Computed values

- scandium aluminum titanium oxide (ScAlTiO$_{5}$) (Pbam): r²SCAN volume 10.2 Å³ per atom
- chromium rhenium oxide (Cr$_{2}$ReO$_{6}$) (P4$_{2}$/mnm): r²SCAN volume 10.2 Å³ per atom [experimental value: volume = 10.22 Å³/atom (diffraction)]
- InNbO3 (Pca21), no spin: r²SCAN volume 15.0 Å³ per atom
- Cu3NbO6 (Ia-3): r²SCAN volume 10.8 Å³ per atom
- Ga2B (Im-3): r²SCAN volume 16.1 Å³ per atom
- Rb$_{4}$PtC$_{2}$I$_{2}$ (C2/m): r2SCAN+rVV10 volume 37.9 Å³ per atom
- tungsten selenide (WSe$_{5}$) (P$\bar{3}$): r2SCAN+rVV10 volume 24.4 Å³ per atom
- potassium osmium niobium oxide (K$_{2}$OsNbO$_{6}$) (Fm$\bar{3}$m): HSE06 volume 12.2 Å³ per atom
- Sr3Ni2O6 (R-3c): r²SCAN volume 12.7 Å³ per atom
- Li2FeMoO4 (I-4m2): r2SCAN+U volume 9.4 Å³ per atom
- magnesium molybdenum oxide (MgMo$_{2}$O$_{4}$) (Ima2): r2SCAN+U volume 12.1 Å³ per atom
- BaCo2NbN3 (P21/m): r²SCAN volume 14.0 Å³ per atom
- holmium osmium iridium boride (Ho$_{8}$Os$_{6}$Ir$_{18}$B$_{5}$) (Pm$\bar{3}$m): r²SCAN volume 15.1 Å³ per atom
- Sr$_{3}$Ga$_{4}$O$_{6}$S$_{3}$ (P312): r2SCANh volume 18.6 Å³ per atom
- Sr5Ga3TiTa3O18 (P3): r²SCAN volume 12.3 Å³ per atom
- Y2ZnAs2Se (Pnma): r2SCAN+rVV10 volume 22.4 Å³ per atom
- scandium tin oxide (Sc$_{2}$SnO$_{5}$) (Cmcm): r2SCAN+rVV10 volume 13.3 Å³ per atom
- Cu$_{2}$CdSiSeS$_{3}$ (Cm): r²SCAN volume 19.9 Å³ per atom
- calcium gallium phosphide (CaGa$_{2}$P$_{2}$) (P6$_{3}$/mmc): r²SCAN volume 20.9 Å³ per atom
- hafnium tungsten oxide (Hf$_{2}$WO$_{7}$) (P1): r2SCAN+rVV10 volume 12.0 Å³ per atom
- copper vanadium oxide (CuV$_{6}$O$_{15}$) (Fmm2): r²SCAN volume 13.0 Å³ per atom
- yttrium manganese oxide (Y$_{3}$MnO$_{6}$) (Cmc2$_{1}$): r2SCAN+U volume 13.3 Å³ per atom
- Be2AlO2N (P3m1): r²SCAN volume 7.4 Å³ per atom
- NbCo2CdP3 (Pm): r2SCAN+rVV10 volume 14.2 Å³ per atom